Al4 Bi1 In1 Sb4 (R3m)
functional: HSE06+D3
calculated least direct gap: 1.33 eV
density: 5.15 g/cm³
energy above competing phases: 39 meV/atom

In4Te2S (Pnnm)
functional: r2SCAN+rVV10
calculated least direct gap: 0.34 eV

La4C3 (I-43d)
functional: HSE06
calculated least direct gap: 0.87 eV

Au1 Pb3 S5 Sb1 (Cm)
functional: HSE06
calculated least direct gap: 1.08 eV

MnPo (P63/mmc)
functional: HSE06
calculated least direct gap: 1.16 eV

cobalt monogermanide (CoGe) (Pnma)
functional: r²SCAN
calculated least direct gap: 0.22 eV

Be2 Ga1 Li1 O4 (I$\bar{4}$2m)
functional: HSE06
calculated least direct gap: 6.16 eV

As4 Cd1 In6 Se4 (F$\bar{4}$3m)
functional: HSE06
calculated least direct gap: 0.67 eV

ZnSb2O4 (P42/mbc)
functional: HSE06
calculated least direct gap: 3.57 eV

NaNO (P21/c)
functional: HSE06
calculated least direct gap: 4.99 eV

cadmium thioaluminate (CdAl$_{2}$S$_{4}$) (Pc)
functional: HSE06
calculated least direct gap: 4.00 eV
lab value: CdAl2S4 (I-4): band gap 3.82 eV (single crystal, 295 K, transmittance and reflectance)

tribarium tungstate (Ba$_{3}$WO$_{6}$) (P$\bar{1}$)
functional: r2SCAN+U
calculated least direct gap: 3.53 eV

Cd6 Cs6 Te11 (Pbam)
functional: HSE06
calculated least direct gap: 1.97 eV
calculated band gap with spin-orbit coupling: 1.87 eV

Rb4Au3Br (P4/mmm)
functional: r²SCAN
calculated least direct gap: 2.16 eV

molybdenum trifluoride (MoF$_{3}$) (C2/m)
functional: r2SCAN+rVV10
calculated least direct gap: 2.58 eV

Cu1 K2 S2 Se2 V1 (C2/c)
functional: HSE06
calculated least direct gap: 2.27 eV